Calculations on stannite Cu₂CdSiTe₄ [I4̄2m] (under biaxial strain of +0.5% in the (001) plane) with B3LYP+SOC yield a volume of 30.1 Å³ per atom.
With PET-OMAD-S (machine-learned potential), we obtain for ordered InP₀.₂As₀.₈ [I4̄m2] a volume of 27.7 Å³ per atom.
Calculations on Hf₂GeN [P6₃/mmc] (under biaxial strain of +2.4% in the (0001) plane) with hybrid DFT (HSE06) yield a volume of 15.6 Å³ per atom.
With DFT (r2SCAN), we obtain for ordered V₅In₀.₅Ga₀.₅ [C2/m] (under biaxial strain of +2% in the (100) plane) a volume of 14.3 Å³ per atom.
Calculations on Mg₂Cd₂Zn₂Te₅Se [C2] with DFT (r2SCAN) yield a volume of 31.2 Å³ per atom.
With optB88-vdW, we obtain for ordered Cs₀.₅K₀.₅Ga₀.₅In₀.₅Cl₃ [R3] a volume of 30.1 Å³ per atom.
Calculations on VF₄ [P2₁/c] with rVV10 yield a volume of 12.6 Å³ per atom. In experiments on it, the volume is 12.83 Å³/atom (diffraction).
With r²SCAN+D3(BJ)-ATM, we obtain for Na₂YBiTeSe₃ [Pm] a volume of 27.3 Å³ per atom.
Calculations on CaCdSn₃O₈ [Cm] with DFT (r2SCAN) yield a volume of 13.7 Å³ per atom.
Calculations on K₃HCl₂ [P3̄m1] with PET-OMat-S (machine-learned potential) yield a volume of 29.7 Å³ per atom.
Calculations on ordered RbGaSi₀.₅Ge₀.₅ [P6̄m2] (under biaxial strain of +2% in the (0001) plane) with MACE-MPA-0 (machine-learned potential) yield a volume of 30.8 Å³ per atom.
With DFT (r2SCAN), we obtain for Ga2Al3P3As2 [Imm2] (at 2 GPa) a volume of 20.9 Å³ per atom.
Calculations on TiCu2Pd [P4/mmm] with r²SCAN+rVV10 yield a volume of 13.6 Å³ per atom.
With DFT (PBEsol), we obtain for MgZn₂Te₃ [Imm2] a volume of 29.7 Å³ per atom.
With DFT (r2SCAN), we obtain for LiNbO3-type MgSiO₃ a volume of 8.4 Å³ per atom. When MgSiO3 (Pbca) is measured, the volume is 10.42 Å³/atom (diffraction).
With r²SCAN+SOC, we obtain for Ir₃Ge [I4/mcm] a volume of 14.3 Å³ per atom.
With AM05, we obtain for Sc₂ZnAl₃ [R3̄m] (under biaxial strain of -0.75% in the (0001) plane) a volume of 17.2 Å³ per atom.
Calculations on LaCu2InO4 [P-3m1] (-3% biaxial strain in the (0001) plane) with AM05 yield a volume of 15.4 Å³ per atom.
Calculations on Mn₃HgS₃Te [Pmm2] with DFT (r2SCAN) (remark: not the ground state) yield a volume of 25.3 Å³ per atom.
With MS-B86bl, we obtain for Ni₂GeO₄ [Fd3̄m] (external pressure of 12 GPa) a volume of 9.6 Å³ per atom.
With MS1, we obtain for Hf₃S [R3̄c] a volume of 20.3 Å³ per atom.
Calculations on Pd₃Ag [Pm3̄m] (under biaxial strain of -2.25% in the (001) plane) with DFT (PBEsol) yield a volume of 14.8 Å³ per atom.
Calculations on HfTe [P4/nmm] with HSE06+D3(BJ) (remark: doubtful: it relaxed to a cell whose proportions differ from the given one's by over 8%) yield a volume of 22.1 Å³ per atom.
Calculations on TlGeSbCl₆ [P312] with DFT (r2SCAN) yield a volume of 32.0 Å³ per atom.
Calculations on PbBi₂HfO₆ [R3] with hybrid DFT (HSE06) yield a volume of 16.2 Å³ per atom.
With DFT (PBEsol), we obtain for ordered Ga₀.₂₅Al₀.₇₅N [Amm2] (under biaxial strain of -1% in the (001) plane) a volume of 10.6 Å³ per atom.
With MS1, we obtain for ordered ZnS₀.₂Te₀.₈ [I4̄m2] a volume of 26.6 Å³ per atom.
With mBEEF, we obtain for PdNi₂InSb [P3m1] (external pressure of 5 GPa) a volume of 15.5 Å³ per atom.
With r²SCAN-L, we obtain for B₂NP [P4̄m2] (external pressure of 6 GPa) a volume of 8.4 Å³ per atom.
With DFT-LDA, we obtain for MgPb3SnS5 [R3m] (-3.6% uniaxial strain along [0001]) a volume of 22.6 Å³ per atom.
With HSE03, we obtain for Sn2SiGe3 [P3m1] a volume of 26.4 Å³ per atom.
With r²SCAN+SOC, we obtain for K₂CdGeSe₄ [I4̄] a volume of 30.7 Å³ per atom.